DFT results

Within DFT-PBEsol, ordered NaBr₀.₇₅Cl₀.₂₅ (#221) (at 1 gigapascals) is found to have a lattice constant a of 5.782 Å, a theoretical density of 3.153 g/cm^3, a nearest-neighbor distance averaged over all atoms of 2.891 Å, a minimum distance from Na to its nearest neighbors of 2.891 Å, a distance from sodium to the furthest atom in its first coordination sphere of 2.891 Å and a ΔV/V_0 of -4.005 %.
Within DFT-PBEsol, In₄AsN₃ (#215) is found to have a lattice constant a of 5.262 Å, a theoretical density of 6.569 g/cm^3 and a nearest-neighbor distance averaged over all atoms of 2.251 Å.
Within DFT-PBEsol, W₂Re (#69) (+1% equibiaxial strain in (001)) is found to have a lattice constant a of 3.158 Å, a b-axis length of 4.483 Å, a c-axis lattice parameter of 13.16 Å, a theoretical density of 19.75 g/cm^3, a nearest-neighbor distance averaged over all atoms of 2.692 Å and a minimum distance from Re to its nearest neighbors of 2.692 Å.
As measured, Na3SbS4 (cubic, I-43m) at ambient pressure has a = 7.191 Å. Within DFT-r2SCAN, Na3SbS4 (I-43m) (at 1 GPa) is found to have a lattice constant a of 7.071 Å, a theoretical density of 2.996 g/cm^3, a nearest-neighbor distance averaged over all atoms of 2.553 Å, a minimum distance from S to its nearest neighbors of 2.343 Å, a distance from sulfur to the furthest atom in its first coordination sphere of 2.343 Å and a ΔV/V_0 of -3.852 %.
Within PBE+U, CsRb2CrO3 (P213) is found to have a lattice constant a of 8.941 Å.
Within r2SCAN+D3(BJ), HfPtS₄ (#10) (+1.5% equibiaxial strain in (100)) is found to have a lattice constant a of 5.702 Å, a b-axis length of 3.643 Å, a c-axis lattice parameter of 6.016 Å, a theoretical density of 6.670 g/cm^3, a nearest-neighbor distance averaged over all atoms of 2.444 Å and a minimum distance from Hf to its nearest neighbors of 2.538 Å.
Within DFT-PBE, WCr₃N₄ (#187) (-1.6% equibiaxial strain in (112̄0)) (remark: doubtful) is found to have a lattice constant a of 2.745 Å, a c-axis lattice parameter of 10.38 Å, a theoretical density of 9.575 g/cm^3, a nearest-neighbor distance averaged over all atoms of 2.034 Å, a minimum distance from W to its nearest neighbors of 2.097 Å and a distance from tungsten to the furthest atom in its first coordination sphere of 2.112 Å.
ordered GaAs₀.₅Sb₀.₅ (#115) (at 1 gigapascals) was studied in DFT-PBE, where its lattice constant a equals 5.282 Å, its c-axis lattice parameter equals 3.075 Å, its theoretical density equals 6.504 g/cm^3, its nearest-neighbor distance averaged over all atoms equals 2.727 Å, its minimum distance from Sb to its nearest neighbors equals 2.829 Å and its distance from antimony to the furthest atom in its first coordination sphere equals 3.351 Å.
In experiments on PtAl (P213) at ambient pressure, the density is 12.8 g/cm³ (X-ray). In experiments on PtAl (cubic chiral B20 (FeSi type), P213) at ambient pressure, a = 4.864 Å (300 K, powder XRD). B20 PtAl (at 8 gigapascals) was studied in DFT-r2SCAN, where its lattice constant a equals 4.820 Å, its theoretical density equals 13.18 g/cm^3, its nearest-neighbor distance averaged over all atoms equals 2.575 Å, its minimum distance from Pt to its nearest neighbors equals 2.575 Å, its distance from platinum to the furthest atom in its first coordination sphere equals 2.591 Å and its ΔV/V_0 equals -3.518 %.
TiTaC (#74) (+1.5% equibiaxial strain in (001)) was studied in DFT-PBEsol, where its lattice constant a equals 6.229 Å, its b-axis length equals 6.270 Å, its c-axis lattice parameter equals 8.118 Å, its theoretical density equals 10.09 g/cm^3, its nearest-neighbor distance averaged over all atoms equals 2.103 Å and its minimum distance from Ti to its nearest neighbors equals 2.100 Å.
LaLuSi₂O₇ (#5) was studied in DFT-PBEsol, where its lattice constant a equals 7.042 Å, its b-axis length equals 9.032 Å, its c-axis lattice parameter equals 4.734 Å, its theoretical density equals 5.412 g/cm^3, its nearest-neighbor distance averaged over all atoms equals 1.758 Å and its lattice parameter β (conventional cell) equals 100.8 degrees.
Ti₂S₃O (#38) (uniaxially strained by -1.6% along [010]) was studied in DFT-PBEsol, where its lattice constant a equals 3.280 Å, its b-axis length equals 8.114 Å, its c-axis lattice parameter equals 7.215 Å, its theoretical density equals 3.595 g/cm^3, its nearest-neighbor distance averaged over all atoms equals 2.164 Å and its minimum distance from O to its nearest neighbors equals 1.926 Å.